Simulation summary

* Mg2 Ni1 O3 [Immm], -0.5% strain applied along the [100] axis: rigid-ion Morse (force field) atomic volume 9.4 A^3/atom
* Si4GeSn3 [P2], -1.2% uniaxial strain along [001]: r2SCAN atomic volume 25.4 A^3/atom
* CdO [Fm-3m], +1.2% biaxial strain in the (001) plane: BLYP atomic volume 14.3 A^3/atom; vs expt.: unstrained CdO (Fm-3m): volume 12.94 Å³/atom (diffraction)
* Co3 Ir1 Ni1 [Cm]: PET-OMat-S (machine-learned potential) atomic volume 11.7 A^3/atom
* Nb4CN [C2/m]: r2SCAN atomic volume 13.9 A^3/atom
* Ag1 Hg1 In1 Se3 [Cm]: PBEsol atomic volume 27.8 A^3/atom
* Cs2SrF4 [I4/mmm], at 2 GPa: PBEsol atomic volume 22.2 A^3/atom
* As1 In3 S3 [Cm]: AM05 atomic volume 28.6 A^3/atom
* CsTlZrF6 [P312]: PET-MAD-S 1.6 (machine-learned potential) atomic volume 23.5 A^3/atom
* Cd1 Cu2 Se2 Si1 Te2 [C2]: r2SCAN atomic volume 25.1 A^3/atom
* Co1 In3 Ni2 [Cmmm]: MACE-MPA-0 (machine-learned potential) atomic volume 17.6 A^3/atom
* Al1 Au1 Mn1 Ru1 [F-43m]: PBEsol atomic volume 14.2 A^3/atom
* MgLaMn2Al [F222]: AM05 atomic volume 18.8 A^3/atom
* Au1 Ba1 Si3 [I4mm]: MACE-MPA-0 (machine-learned potential) atomic volume 21.1 A^3/atom
* Co4 Sc1 Ti1 [F-43m]: r2SCAN atomic volume 12.4 A^3/atom
* As3 Ba1 W1 [C2/m], pressure: 3 GPa: PET-OMAD-S (machine-learned potential) atomic volume 26.3 A^3/atom
* ZnC4H4O4 [C2]: r2SCAN atomic volume 10.5 A^3/atom; vs expt.: volume 10.35 Å³/atom (293 K, diffraction)
* Zr8AlIn [P4/m]: r2SCAN atomic volume 22.2 A^3/atom
* LuCoPO [P4/nmm], +1.5% biaxial strain in the (001) plane: PBEsol atomic volume 13.6 A^3/atom
* B4 P3 Sb1 [P3m1], +0.5% strain applied along the [1-100] axis: HSE12s atomic volume 13.1 A^3/atom
* As1 Ca1 Cl1 Sr1 [R3m]: PBEsol atomic volume 28.0 A^3/atom
* Ag2 Ge1 Hg1 Se2 Te2 [Fmm2], -1.5% strain applied along the [100] axis: PBEsol atomic volume 28.4 A^3/atom
* Cd2 S1 Se1 Te1 Zn1 [Imm2]: LDA atomic volume 26.1 A^3/atom
* Ca1 Ge8 Mg3 [R-3m]: HISS atomic volume 21.5 A^3/atom